When unstrained Nb2CAs (P63/mmc) is measured, the band gap is 0 eV (a metal, no gap). DFT-PBEsol predicts that Nb<sub>2</sub>CAs MAX phase ((0001) plane strained biaxially by +1.5%, remaining dimensions unchanged) has a calculated band gap E<sub>g</sub> of 0.00 eV. LAK predicts that a sheet of BiSbI6 has a calculated band gap E<sub>g</sub> of 2.66 eV. DFT-r2SCAN predicts that cubic TiMoCu (space group F-43m) (using the TiMoAl cell parameters) has a calculated band gap E<sub>g</sub> of 0.00 eV. DFT-r2SCAN predicts that Fe2Ni5 (space group R-3m) (+1.5% biaxial strain in the (11-20) plane, other dimensions held) has a calculated band gap E<sub>g</sub> of 0.00 eV. DFT-PBEsol predicts that a sheet of MgCdCl4 (+0.75% biaxial strain in its plane) has a calculated band gap E<sub>g</sub> of 4.28 eV. DFT-PBE predicts that orthorhombic SnGe<sub>2</sub>C<sub>3</sub> (space group Imm2) has a calculated band gap E<sub>g</sub> of 1.36 eV. WC gives cubic Na<sub>3</sub>Hg (space group Fm-3m) a calculated band gap E<sub>g</sub> of 0.00 eV. HSE06@PBE predicts that orthorhombic AgLiTa<sub>2</sub>O<sub>6</sub> (space group Cmmm) (at 6 GPa) has a calculated band gap E<sub>g</sub> of 3.33 eV. DFT-HSE06 gives tetragonal CuIn<sub>2</sub>PS<sub>2</sub> (space group I-4m2) (at 3 GPa) a calculated band gap E<sub>g</sub> of 1.14 eV. GW (G0W0 from PBE) gives orthorhombic SnGeO<sub>4</sub> (space group Cmmm) (-1.5% axial strain in the [001] direction) a calculated band gap E<sub>g</sub> of 2.73 eV. PBE+D3(BJ) predicts that rhombohedral CuInNCl (space group R3m) has a calculated band gap E<sub>g</sub> of 0.00 eV. DFT-PBEsol gives tetragonal TiAlN<sub>2</sub> (space group P-4m2) (using the GaAlN<sub>2</sub> cell parameters) a calculated band gap E<sub>g</sub> of 0.00 eV. As measured, unstrained AlSb (cubic, F-43m) has a band gap of 1.62 eV (298 K). PBE0@PBE predicts that cubic AlSb (space group F-43m) (under biaxial strain of +0.8% in the (001) plane) has a calculated band gap E<sub>g</sub> of 2.25 eV. Experiment gives unstrained BeO (P63mc) a band gap of 10.6 eV. PBE0@PBE predicts that BeO (space group F-43m) (-0.8% biaxial strain in the (111) plane) has a calculated band gap E<sub>g</sub> of 9.37 eV. DFT-PBEsol predicts that YSc3In3N7 (space group R3m) has a calculated band gap E<sub>g</sub> of 0.74 eV. DFT-r2SCAN gives hexagonal BaCuAs (space group P6<sub>3</sub>/mmc) (at 1 GPa) a calculated band gap E<sub>g</sub> of 0.00 eV. HSEsol gives orthorhombic Al<sub>4</sub>PAs<sub>3</sub> (space group Amm2) (using the Ga<sub>4</sub>PAs<sub>3</sub> cell parameters) a calculated band gap E<sub>g</sub> of 1.98 eV. HSE06@PBE predicts that Cd7ZnS8 (space group P3m1) has a calculated band gap E<sub>g</sub> of 2.16 eV. Experiment gives unstrained GeO2 (rutile, P42/mnm) a band gap of 4.68 eV (10 K, optical absorption). DFT (LDA) gives rutile GeO<sub>2</sub> (space group P4<sub>2</sub>/mnm) (+0.75% axial strain in the [110] direction) a calculated band gap E<sub>g</sub> of 1.08 eV. When unstrained ZrO2 (phase not stated) is measured, the band gap is 5.8 eV (indirect). HSE06@PBE predicts that anatase-type ZrO<sub>2</sub> (+0.5% axial strain in the [001] direction) has a calculated band gap E<sub>g</sub> of 5.92 eV. GW (G0W0 from PBE) gives KLaHf2O6 (space group Pmm2) a calculated band gap E<sub>g</sub> of 5.41 eV. TPSS predicts that trigonal V<sub>3</sub>Ti<sub>3</sub>Al<sub>2</sub>C<sub>4</sub> (space group P3m1) (shear strain of +2.25% between the [0001] and [1-100] directions) has a calculated band gap E<sub>g</sub> of 0.00 eV. r2SCAN+SOC predicts that rhombohedral LiBiTi<sub>2</sub>O<sub>6</sub> (space group R3) has a calculated band gap E<sub>g</sub> of 2.96 eV. Experimentally, unstrained Y2O3 (cubic, Ia-3) has a band gap of 5.6 eV. HSE06@PBE gives rhombohedral Y<sub>2</sub>O<sub>3</sub> (space group R-3c) (under biaxial strain of +1.5% in the (0001) plane) a calculated band gap E<sub>g</sub> of 5.89 eV.